DFT results

At the HISS level, CaRu2GeAs [I4mm, tetragonal] shows a volume of 18 Å³/atom. At the PBEsol level, CsAsH2 [Cm, monoclinic] shows a volume of 23 Å³/atom. According to LDA, InSbSSe2 [P3m1] has a volume of 24 Å³/atom. At the PET-OMat-S (machine-learned potential) level, V4Ir6AlIn [I4/mmm] shows a volume of 15 Å³/atom. According to PBEsol, LuBiO3 [R-3, rhombohedral] (4 GPa) has a volume of 14 Å³/atom. According to r2SCAN, CaLaPdCu [F-43m, cubic] has a volume of 23 Å³/atom. At the PBEsol level, L12 FePd3 (under biaxial strain of +1.5% in the (110) plane) shows a volume of 14 Å³/atom. At the r2SCAN level, LaRhAs [I41md, tetragonal] shows a volume of 22 Å³/atom. In experiments on it, the volume is 21.84 Å³/atom (diffraction). According to r2SCAN, MnGaGe [P4/nmm] (-2.4% biaxial strain in the (100) plane) has a volume of 15 Å³/atom. According to HSE06, Sc2BiGaO [P4/mmm, tetragonal] has a volume of 20 Å³/atom. According to SCAN+rVV10, BeAg2TiSe4 [I-4] has a volume of 23 Å³/atom. According to PBEsol, CaAuZn2 [R3m, rhombohedral] has a volume of 21 Å³/atom. According to r2SCAN, ZrMoCN [P31m] has a volume of 12 Å³/atom. According to r²SCAN+D3(BJ)-ATM+SOC, V2Pd [P4/nmm, tetragonal] has a volume of 14 Å³/atom. At the PET-OMat-S (machine-learned potential) level, CaAu2Al [P63/mmc, hexagonal] shows a volume of 21 Å³/atom. According to LDA, MnPt [P4/mmm, tetragonal] has a volume of 13 Å³/atom. In experiments on it, the volume is 13.79 Å³/atom (diffraction). At the PBEsol level, Sn13C [I-4m2, tetragonal] shows a volume of 32 Å³/atom. According to MS0, HfNiSi4 [R-3m, rhombohedral] has a volume of 15 Å³/atom. According to PET-MAD-S 1.6 (machine-learned potential), SnZnS2 [P3m1, trigonal] has a volume of 23 Å³/atom. At the PET-OMat-S (machine-learned potential) level, Si2GeSn [P3m1] (-1% biaxial strain in the (10-10) plane) shows a volume of 24 Å³/atom. According to r2SCAN, HfTi2Pt4Sb4 [I-42m] has a volume of 22 Å³/atom. At the SOGGA level, TaNbAsP3 [Cm, monoclinic] shows a volume of 16 Å³/atom. According to r2SCAN, Zr4PdZn [Cmmm] has a volume of 20 Å³/atom. At the r²SCAN+D3(BJ) level, CBiO3 [R-3m, rhombohedral] shows a volume of 13 Å³/atom. At the PBEsol level, V10InGa [C2/m, monoclinic] (under biaxial strain of +2% in the (100) plane) shows a volume of 14 Å³/atom. According to HSE06, SrAg3Ga [I4mm] has a volume of 23 Å³/atom. According to AM05, FeS [P63/mmc, hexagonal] has a volume of 12 Å³/atom. As measured, FeS (P-62c) has a volume of 15.09 Å³/atom (diffraction). At the LDA+U level, VSnO2 [R-3m, rhombohedral] shows a volume of 13 Å³/atom. According to BEEF-vdW, Nb2PtAl3 [Cmmm, orthorhombic] (under biaxial strain of +2% in the (001) plane) has a volume of 16 Å³/atom. According to r2SCAN, SrY2P [R-3m, rhombohedral] has a volume of 34 Å³/atom. According to TM, HfFeGa5 [P4/mmm, tetragonal] has a volume of 15 Å³/atom. At the r2SCAN level, Cu5NiSn2 [I4/mmm, tetragonal] shows a volume of 14 Å³/atom.